ScTi₂N₃ (P3̄m1) | DFT (PBEsol) | electrical resistivity due to phonon scattering at 300 K along the least resistive direction: 19.04 μΩ cm | electrical resistivity anisotropy ratio (max/min): 1.44 | ρph(77 K) from Ziman's resistivity formula: 1.19 μΩ cm | temperature coefficient of resistivity (TCR) due to electron-phonon scattering at 300 K: 0.469 % per K | Drude scattering time τ at 300 K: 8.2 fs | plasma frequency (PBEsol): 5.30 eV
Cu4MgNb2Te8 (P-4m2) | HSE06 hybrid DFT | computed Eg: 1.3 eV
RhBO₃ (Cmcm) | r2SCAN meta-GGA | heat of formation: -1.7 eV/atom
(101̄1)-oriented Li₄PbTe₃ surface (R3̄m) | r2SCAN+rVV10 | γ_surf: 0.4 J m-2
TiSnF6 (P1) | r2SCAN meta-GGA | bulk modulus B: 16 GPa
ZrTiNb₂O₆N₂ (P1̄) | r2SCAN meta-GGA | bulk modulus B: 180 GPa
Sr2Ta2O7 (Fd-3m), (211) surface | r2SCAN meta-GGA | γ_surf: 1.2 J m-2
(010)-oriented K₃Ta₂As surface (Cmcm) | r2SCAN meta-GGA | γ_surf: 0.1 J m-2
BaNd2BeO5 (I4/mcm) | r2SCAN meta-GGA | cell volume per atom: 13 A^3/atom; vs expt.: BaNd2BeO5 (P21/c): volume = 13.39 Å³/atom (diffraction)
calcium-ferrite-type CaCo₂O₄ | r2SCAN meta-GGA | calculated density: 5.66 g/cc | ΔE vs. competing phases: 33 meV per atom | cohesive energy per atom: 5.16 eV/atom
(011̄2)-oriented SrMgZnSb₂ surface (P3m1) | r2SCAN meta-GGA | γ_surf: 0.5 J m-2
Be₂BPN₄ (I4̄) | HSE06 hybrid DFT | computed Eg: 5.1 eV